Simulation summary

Task: estimate the r2SCAN+D3(BJ) result for V₂W₂S₇Te (P3m1, trigonal).
Answer: calculated electronic band gap 0.00 eV

Q: What does DFT (LDA) give for In₅GaP₃As₃ (Cm, monoclinic)?
A: The formation energy per atom is -0.23 eV per atom.

Q: What does hybrid DFT (HSE06) give for Ta₄Ir₅P₅ (I-4, tetragonal) (at 4 GPa) (remark: doubtful)?
A: The electron band mass is 0.49 m_e.

Q: What does r2SCAN+rVV10 give for Nb₅W₄Co (P4/mmm, tetragonal) (remark: not the ground state; doubtful)?
A: The average DOS within approximately ±0.2 eV of the Fermi level is 0.710 states/eV per atom.

Task: estimate the hybrid DFT (HSE06) result for Al₄NP₂Sb (P3m1, trigonal).
Answer: average DOS within approximately ±0.2 eV of the Fermi level 0.058 states/eV per atom

Q: What does BEEF-vdW give for C2H6N4Se2 (P21/c) (remark: doubtful)?
A: The electron band mass is 5.26 m_e.

Task: estimate the mBEEF result for CdI₃ (C2, monoclinic) (+0.8% biaxial strain in the (100) plane).
Answer: directionally averaged hole effective mass (harmonic mean) 1.680 m_e and median optical transition energy 5.322 eV

Task: estimate the r2SCAN+SOC result for CsTlTcFCl₅ (P4₂mc, tetragonal).
Answer: formation energy per atom -1.43 eV per atom

Q: What does WC give for PbHfO3 (R3c)?
A: The cell volume per atom is 13.9 Å3/atom.
As measured, PbHfO3 (Pbam) has a volume of 13.97 Å³/atom (diffraction).

Q: What does MACE-MPA-0 (machine-learned potential) give for Mn₂Fe₃Al₄ (P-3m1, trigonal)?
A: The Voigt–Reuss–Hill shear modulus is 68.14 GPa, the Young's modulus (Voigt–Reuss–Hill average) is 173.9 GPa, the stiffness matrix element C11 is 259.2 GPa, the stiffness matrix element C12 is 89.28 GPa, the stiffness matrix element C13 is 51.53 GPa and the stiffness matrix element C33 is 263.8 GPa.

Q: What does PET-OMAD-S (machine-learned potential) give for BaAg₂SnSe₂Te₂ (Fmm2, orthorhombic)?
A: The lowest optical phonon frequency at Γ (imaginary shown as negative) is -44.36 cm^-1.

Task: estimate the DFT (r2SCAN) result for Sr2HfTiO6 (P4/mmm) (at 10 GPa).
Answer: median optical transition energy 8.243 eV

Q: What does DFT-PBEsol give for TiRhCoGe (R3m, rhombohedral) (-1.6% biaxial strain in the (0001) plane)?
A: The length of lattice vector a is 4.140 Å, the unit cell dimension c is 10.42 Å, the density is 9.098 g/cm3, the average nearest-neighbour interatomic distance is 2.539 Å, the d_min(Co–first shell) is 2.536 Å and the maximum first-shell bond length around cobalt is 2.625 Å.

Task: estimate the HSE06+D3 result for LuSeCl (Pmmn, orthorhombic) (remark: doubtful).
Answer: directionally averaged hole effective mass (harmonic mean) 0.610 m_e

Task: estimate the BLYP result for MnCoFe2Ni2 (P2/m) (on the lattice of MnCoPt2Ni2).
Answer: calculated electronic band gap 0.00 eV

Q: What does hybrid DFT (HSE06) give for Cd₄Sb₂S (I4/mmm, tetragonal)?
A: The average DOS within approximately ±0.2 eV of the Fermi level is 0.265 states/eV per atom.

Q: What does DFT-PBEsol give for Mg₂CdZnO₄ (P3m1, trigonal) (+1.2% biaxial strain in the (0001) plane)?
A: The lowest optical phonon frequency at Γ (imaginary shown as negative) is 52.21 cm^-1.

Q: What does DFT (r2SCAN) give for CeNi (Cmcm, orthorhombic) (+0.5% uniaxial strain along [010])?
A: The length of lattice vector a is 3.527 Å, the unit-cell edge length b is 10.95 Å, the unit cell dimension c is 4.160 Å, the density is 8.220 g/cm3, the average nearest-neighbour interatomic distance is 2.755 Å and the d_min(Ce–first shell) is 2.791 Å.
As measured, CeNi (Cmcm) has a = 3.771, b = 10.529, c = 4.366 Å (298 K, synchrotron X-ray powder diffraction, on the paper's own axes).

Task: estimate the DFT (r2SCAN) result for Cu3TaS3Te (R3m).
Answer: calculated electronic band gap 1.77 eV

Q: What does SevenNet-l3i5 (machine-learned potential) give for WNiAl (Cmmm, orthorhombic) (remark: doubtful: it relaxed to a cell whose proportions differ from the given one's by over 8%)?
A: The lowest optical phonon frequency at Γ (imaginary shown as negative) is 109.0 cm^-1.

Task: estimate the r2SCAN-L result for Ru₂CoPt₄Cu (P4/mmm, tetragonal).
Answer: average DOS within approximately ±0.2 eV of the Fermi level 0.973 states/eV per atom, DOS spin polarization near E_F -18.02 % and maximum local spin moment 1.983 μ_B

Q: What does hybrid DFT (HSE06) give for Ru₉Ni (P-6m2, hexagonal) (-3.6% biaxial strain in the (0001) plane)?
A: The average DOS within approximately ±0.2 eV of the Fermi level is 0.541 states/eV per atom.

Task: estimate the rVV10 result for V₃Mn₄Ga (Pmmm, orthorhombic) (remark: doubtful).
Answer: formation energy per atom -0.24 eV per atom

Q: What does hybrid DFT (HSE06) give for CdHg₂Zn₂S₅ (R3m, rhombohedral)?
A: The calculated minimum direct band gap is 1.266 eV.